First-principles data

When rhombohedral La$_{2}$IrTe in R3m is calculated with r2SCAN+rVV10, the L* value is 69, the CIE a* is 0.00, the b* coordinate in CIELAB colour space is -6 and the CIELAB chroma C* is 6.
When PtAu2Ga2Sn2 in C2/m is calculated with DFT (r2SCAN), the Pt 5d orbital occupancy per atom is 9.0, the DOS-weighted average of E − E$_{F}$ over occupied Pt 5d states is -3.85 eV, the Au 5d orbital occupancy per atom is 9.6, the DOS-weighted average of E − E$_{F}$ over occupied Au 5d states is -5.14 eV, the Ga 4s orbital occupancy per atom is 1.3 and the DOS-weighted average of E − E$_{F}$ over occupied Ga 4s states is -6.30 eV.
We ran hybrid DFT (HSE06) on triclinic GaSeS in P1 and found that its computed band gap is 1.84 eV.
We ran DFT (r2SCAN) on tetragonal Mg$_{4}$NiGa in I4/mcm and found that its L* value is 85, its CIE a* is 3, its b* coordinate in CIELAB colour space is 0.00 and its CIELAB chroma C* is 3.
We ran r2SCAN + spin-orbit coupling on Cs3BaSr2Cl9 in P-3m1 and found that its valence-band spin-splitting energy is 0.00 meV, its linear spin-splitting coefficient for holes is 0.00 eV Å, its spin splitting of the conduction band is 0.00 meV and its spin-splitting coefficient α for conduction electrons is 0.00 eV Å.
We ran DFT (r2SCAN) on orthorhombic Ca$_{4}$PtGa$_{3}$ in Pmm2 and found that its R(450 nm) is 48 %, its R(550 nm) is 48 %, its R(633 nm) is 58 % and its R(650 nm) is 58 %.
When CaGaGe in C2/m is calculated with DFT (r2SCAN), the volume is 21.6 Å³/atom. In experiments on CaGaGe (P63/mmc), the volume is 22.31 Å³/atom (diffraction).
When triclinic C$_{10}$H$_{12}$ClNO in P$\bar{1}$ is calculated with hybrid DFT (HSE06), the computed min. direct gap is 4.65 eV and the computed E$_{g}$ (with SOC) is 4.41 eV.
When monoclinic Ba$_{3}$Mn$_{2}$Ge$_{4}$O$_{14}$ in C2 is calculated with r2SCAN+U, the minimum germanium–oxygen bond distance d$_{min}$ is 1.71 Å, the minimum manganese–oxygen bond distance d$_{min}$ is 1.88 Å and the minimum barium–oxygen bond distance d$_{min}$ is 2.61 Å.
When rhombohedral CaAl$_{2}$As$_{2}$ in R$\bar{3}$m is calculated with DFT (r2SCAN), the C11 is 133 GPa, the C12 is 29.8 GPa, the C13 is 33.1 GPa, the C33 is 117 GPa, the C44 is 41.6 GPa and the C14 is 14.4 GPa.
When BaPb2MnBr8 in P2/m is calculated with r2SCAN+U+rVV10, the Ba 5p orbital occupancy per atom is 6.0, the centroid of the occupied Ba 5p PDOS (E$_{VBM}$ = 0) is -11.76 eV, the Pb 6s orbital occupancy per atom is 2.0, the centroid of the occupied Pb 6s PDOS (E$_{VBM}$ = 0) is -6.58 eV, the Pb 6p orbital occupancy per atom is 1.3 and the Mn 3d orbital occupancy per atom is 5.2.
We ran DFT (r2SCAN) on Y4Ni2C5 in Pmm2 and found that its C11 is 225 GPa, its C12 is 81.2 GPa, its C13 is 72.1 GPa, its C22 is 258 GPa, its C23 is 73.5 GPa and its C33 is 324 GPa.
We ran r2SCAN+rVV10 on tetragonal Cs$_{4}$PoS in P4/mmm and found that its average electron effective mass is 0.35 m_0.
We ran r2SCAN+rVV10 on Ba2YTe3 in C2/m and found that its C11 is 71.9 GPa, its C12 is 21.2 GPa, its C13 is 32.4 GPa, its C22 is 72.9 GPa, its C23 is 32.6 GPa and its C33 is 62.8 GPa.
We ran r2SCAN+rVV10 on C5H5N5 in P21/c and found that its electron density-of-states effective mass is 5.3 m_0, its effective density of states in the conduction band at room temperature is 3e+20 per cm³, its CB1–CB2 separation is 0.00 eV, its hole effective mass is 5.1 m_0, its DOS effective mass m*$_{DOS}$ (holes) is 5.2 m_0 and its effective density of states at the valence band edge at room temperature is 3e+20 per cm³.
When monoclinic Na$_{4}$Ti$_{5}$O$_{12}$ in C2/m is calculated with DFT (r2SCAN), the ΔE$_{hull}$ is 19 meV/atom, the atomisation energy per atom is 5.91 eV/atom and the theoretical density is 3.56 g/cm³.
When orthorhombic KLaSiO$_{4}$ in Pnma is calculated with DFT (r2SCAN), the average atomic basin volume of potassium from Bader analysis is 16.6 Å³, the average atomic basin volume of lanthanum from Bader analysis is 18.2 Å³, the average atomic basin volume of silicon from Bader analysis is 2.8 Å³ and the average atomic basin volume of oxygen from Bader analysis is 14.9 Å³.
When rhombohedral EuNpP$_{2}$ in R$\bar{3}$m is calculated with DFT (r2SCAN), the ρ × λ (worst axis) is 48.7 ×10⁻¹⁶ Ω m² and the transport spin polarisation is 100 %.
When orthorhombic Pr$_{6}$N$_{3}$S$_{4}$Br in Pnma is calculated with DFT (r2SCAN), the avg. Bader charge (Pr) is 1.92 e, the avg. Bader charge (N) is -1.75 e, the avg. Bader charge (S) is -1.38 e and the avg. Bader charge (Br) is -0.77 e.
When monoclinic Ti$_{4}$InSb in C2/m is calculated with DFT (r2SCAN), the largest sphere-integrated spin magnetic moment is 0.61 Bohr magnetons.
We ran DFT (r2SCAN) on monoclinic Y$_{2}$ON in C2/c and found that its λ at the reflectance dip is 420 nm and its R$_{min}$ at the reflectivity dip is 1 %.
When monoclinic Cs$_{2}$Li$_{2}$BaBr$_{6}$ in C2/m is calculated with r2SCAN + spin-orbit coupling, the r2SCAN gap with SOC is 4.91 eV.
When Ti2V3Cr in R-3m is calculated with DFT (r2SCAN), the unscreened Drude ħω_p is 3.27 eV, the minimum unscreened ħω_p over polarizations is 3.20 eV, the energy of the lowest plasmon mode is 10.17 eV, the quasi-static Q$_{LSPR}$ (−ε$_{1}$/ε$_{2}$) at 633 nm is 0.04, the percentage of solar radiation absorbed by an opaque slab is 38 % and the VLT (10 nm film) is 14 %.
When Fe-langasite Sr$_{3}$Fe$_{3}$TaSi$_{2}$O$_{14}$ is calculated with r2SCAN+U, the G is 37.4 GPa, the E is 99.7 GPa, the lateral contraction ratio ν is 0.33, the theoretical density is 4.79 g/cm³, the incompressibility K is 97.1 GPa and the A^U is 0.51.